Computed values

compound	space group	case	functional	remark	result	experimental value
Mg2ZnO3 (010)	C2/m, #12	film 13.6 angstroms in thickness	PBE+D3(BJ)	-	theoretical min. direct gap 1.541 eV	-
GaAl3N4	Pmn2_1, #31	-	CHGNet 0.3.0 (machine-learned potential)	-	volume 10.9 Å^3/atom	-
SiGe5N8	R-3m, #166	-	GGA-PBE	-	directionally averaged hole effective mass (harmonic mean) 0.773 mₑ; G_Hill 170.2 GPa; Hill-averaged Young's modulus 407.5 GPa; highest Γ-point phonon frequency of the simulation cell 819.6 1/cm; mixing energy relative to Ge3N4 and Si3N4 in the Fd-3m structure 2.067 meV/atom	-
Al2PAs (11-20)	R3m, #160	film 9.9 angstroms in thickness	GGA-PBE	-	EA 4.58 eV	-
AuAl (001)	Pnma, #62	film 9.4 angstroms in thickness	GGA-PBEsol	-	average DOS within approximately ±0.2 eV of the Fermi level 0.327 states/eV per atom	-
thortveitite-type indium germanate	C2/m, #12	-	GGA-PBE	-	length of lattice vector a 6.741 Å; cell parameter along the b axis 8.991 Å; cell parameter along the c axis 5.027 Å; conventional unit-cell parameter β 102.4 deg	a = 6.647, b = 8.773, c = 4.918 Å (300 K, X-ray diffraction, on the paper's own axes)
ferroelectric LiNbO3	R3c	(11-20) surface, 10.3 Å film	GGA-PBE	doubtful: it includes the strain energy of another functional's geometry	E_surf 0.88 J m-2	-
Ge3Si3N8	P31c, #159	substitutional antimony impurity at the silicon site, substituted fraction x = 1/6	GGA-PBE	-	cell spin magnetic moment 0.999 μ_B; maximum atom-resolved spin moment 0.192 μ_B	-